Simulation summary

orthorhombic Fe₃Co₃Pb₂C₂ [Pmmm]; SevenNet-0 (machine-learned potential); bulk elastic modulus: 141 GPa
tetragonal ordered InP₀.₅As₀.₅ [P4̄m2], under an applied pressure of 1 GPa; DFT (PBEsol); min. optical phonon freq. at Γ (imag. as negative): 53.69 1/cm
wurtzite magnesium telluride [P6₃mc], wurtzite starting geometry; HSE06@PBE; calculated direct gap Eg,dir: 3.136 eV [expt.: band gap 3.49 eV (β, wurtzite, direct)]
rhombohedral Sb₂Se₂Te [R3m], +1% biaxial strain parallel to (0001); PET-OMat-S+D3(BJ) (machine-learned potential); E_strain: 1.067 meV per atom; average in-plane normal stress (+ tensile, − compressive): 0.577 GPa
monoclinic ordered In₀.₅Ga₀.₅Sb [Cm]; DFT-LDA; atomic volume: 31.1 Å^3/atom
trigonal Pt₃SSe₅ [P3m1], at the lattice parameters of Sn₃SSe₅; r2SCAN meta-GGA; calculated E_gap: 0.61 eV
Ba2HgZnO4 [P4/mmm]; PBE+D3; Voigt–Reuss–Hill shear modulus: 16.24 GPa; isotropic Young's modulus in the Voigt–Reuss–Hill (VRH) scheme: 44.12 GPa; elastic constant C11: 112.2 GPa; elastic constant C12: 50.77 GPa; elastic constant C13: 19.33 GPa; elastic constant C33: 79.70 GPa
Mo4Se5Te3 [P3m1]; PBE+D3(BJ) (remark: doubtful: the gap is so narrow that the bands may be inverted); conduction-band effective mass: 0.64 m0
Li2LaNdO4 [I-4m2]; MACE-MPA-0 (machine-learned potential); atomic volume: 15.5 Å^3/atom
B1 rubidium bromide; r²SCAN+D3(BJ); calculated E_gap: 4.96 eV [expt.: band gap 7.4 eV (rocksalt)]
InGaN2 [R3m]; AM05; calculated direct gap Eg,dir: 0.262 eV [expt.: In0.5Ga0.5N (alloy, wurtzite, P63mc): band gap 1.75 eV (film, 295 K, optical absorption)]
WZ gallium arsenide, -1% biaxial strain parallel to (101̄0); DFT (PBE); min. optical phonon freq. at Γ (imag. as negative): 52.78 1/cm
rhombohedral zinc metastannate (ZnSnO₃) [R32]; HSEsol; calculated direct gap Eg,dir: 2.938 eV [expt.: ZnSnO3 (R-3): band gap 3.7 eV (powder, optical absorption)]
orthorhombic TaNb₂C₃ [Immm]; DFT (PBE); lattice parameter a: 3.170 Å; cell parameter along the b axis: 4.475 Å; unit-cell parameter c: 9.516 Å; theoretical density: 9.907 g/cm^3; mean nearest-neighbor separation: 2.233 Å; minimum distance from Ta to its nearest neighbors: 2.228 Å
Ti₂Sn₂ReSe₁₀, two-dimensional crystal; DFT-LDA (remark: doubtful); electron work function: 5.77 eV
monoclinic Co₂NiSn₂S₂ [C2/m]; MACE-MPA-0 (machine-learned potential); bulk elastic modulus: 98 GPa
wurtzite copper(I) iodide [P6₃mc], +2% uniaxial strain parallel to [0001]; DFT (PBE); min. optical phonon freq. at Γ (imag. as negative): 42.37 1/cm
Co4AgCu3 [I4/mmm], +2.4% uniaxial strain along [001]; EAM (force field); atomic volume: 12.3 Å^3/atom
monoclinic Cd₃Zn₂Se₄Te [Cm]; DFT (PBE); lattice parameter a: 14.22 Å; cell parameter along the b axis: 4.312 Å; unit-cell parameter c: 10.58 Å; theoretical density: 5.337 g/cm^3; mean nearest-neighbor separation: 2.582 Å; β (conventional cell): 119.0 °
1T-platinum diselenide [P3̄m1], -1% uniaxial strain parallel to [0001]; rev-vdW-DF2; min. optical phonon freq. at Γ (imag. as negative): 162.1 1/cm
tetragonal Pb₂CrMoO₈ [I4̄m2], at the lattice parameters of Ca₂CrMoO₈; DFT (PBE) (remark: doubtful); conduction-band effective mass: 0.88 m0
monoclinic LuGa₃O₆ [Cm]; HSEsol; calculated direct gap Eg,dir: 3.821 eV
hexagonal niobium phosphide (NbP) [P6̄m2], at the lattice parameters of WP; DFT (PBEsol); N(E) within ~0.2 eV of EF: 0.282 states/eV per atom; ⟨vF⟩: 3.617 10⁵ m/s; Voigt–Reuss–Hill shear modulus: 132.7 GPa; isotropic Young's modulus in the Voigt–Reuss–Hill (VRH) scheme: 344.0 GPa; elastic constant C11: 347.2 GPa; elastic constant C12: 200.9 GPa
wurtzite boron nitride, +1% uniaxial strain parallel to [0001]; vdW-DF-cx; E_strain: 1.919 meV per atom; uniaxial normal stress (compression negative): 10.02 GPa
tetragonal silver gallium selenide (AgGaSe₂) [I4̄2d], at the lattice parameters of AgGaS₂; r2SCAN meta-GGA; calculated E_gap: 1.27 eV [expt.: unstrained AgGaSe2 (chalcopyrite, I-42d): band gap 1.8 eV (298 K)]
orthorhombic Ga₂Al₂AsP₃ [Fmm2], +2% strain along [010], no Poisson relaxation; HSE06@PBE; calculated E_gap: 1.98 eV
SnSSe, two-dimensional crystal; PBE+SOC (remark: doubtful); electron affinity χ: 5.10 eV
triclinic HgV₂P₄O₁₄ [P1̄], -1% biaxial strain parallel to (010); r2SCAN meta-GGA; lattice parameter a: 4.782 Å; cell parameter along the b axis: 6.992 Å; unit-cell parameter c: 7.965 Å; theoretical density: 4.250 g/cm^3; mean nearest-neighbor separation: 1.589 Å; minimum distance from V to its nearest neighbors: 1.929 Å [expt.: HgV2P4O14 (P-1): a = 4.848, b = 6.892, c = 8.077 Å (single crystal, single-crystal X-ray diffraction, on the paper's own axes)]
trigonal SnReS₃Se [P3m1]; DFT-LDA; total DOS at the Fermi energy: 0.403 states/eV per atom; spin polarisation of the electronic states near the Fermi level: 80.32 %; largest on-site spin moment: 0.833 μB
SnO2 [P3221]; HSE06 hybrid DFT; calculated direct gap Eg,dir: 3.411 eV [expt.: SnO2 (P42/mnm): band gap 3.6 eV (n-type)]
cubic hafnium oxide [Fm3̄m], under an applied pressure of 6 GPa; DFT-LDA; conduction-band effective mass: 0.78 m0
orthorhombic Sn₂PbSi [Pmm2]; PET-OMat-S (machine-learned potential); atomic volume: 33.8 Å^3/atom